DFT results

Sn2GeTe3 in P-3m1, -1% biaxial strain in the (11-20) plane by PET-MAD-S 1.6 (machine-learned potential) => V/N 30.1 Å³/atom
lithium indium diselenide in Pna2₁, No. 33, -3% biaxial strain in the (010) plane by DFT (PBEsol) => lowest zone-center optical phonon frequency (negative if imaginary) 39.32 cm⁻¹, average ε_∞ 6.009, polarization-averaged long-wavelength refractive index 2.451; vs expt.: LiInSe2 (Pna21): refractive index 2.339 (single crystal, at 1000 nm, middle principal value, as-grown crystal, n_Y)
BST50 in P4/mmm, No. 123, P4/mmm order with 67% unlike pairs by PET-OMat-S (machine-learned potential) => V/N 12.7 Å³/atom
MgSn₂O₅ in Cmcm, No. 63, at 5 GPa by BLYP => electron band mass 0.28 m_e
ordered Zr₀.₅Ti₀.₅Ge in R-3m, No. 166, +1.6% uniaxial strain along [0001] by DFT (PBE) => mean strain normal to the load axis -0.673 %
alpha-quartz germanium dioxide in P3₂21, No. 154 by r2SCAN meta-GGA => isotropic shear modulus μ (Hill approximation) 27.15 GPa, Young's modulus E in the Hill approximation 66.81 GPa, C11 62.08 GPa, C12 23.85 GPa, C13 25.24 GPa; vs expt.: C11 64 GPa (single crystal, Brillouin scattering), C12 25.1 GPa (single crystal, Brillouin scattering), C13 32 GPa (single crystal, Brillouin scattering); GeO2 (amorphous, glass): Young's modulus 43.3 GPa; GeO2 (rutile structure, P42/mnm): shear modulus 150.8 GPa (298 K, isotropic average)
cubic gallium nitride by HSE06@PBE => computed direct band gap 2.747 eV; vs expt.: band gap 3.23 eV (zincblende, 298 K)
Be₅Fe₂Al₄ in C2/m, No. 12 by MS2 => N(E) within ~0.4 eV of E_F 0.356 states/eV per atom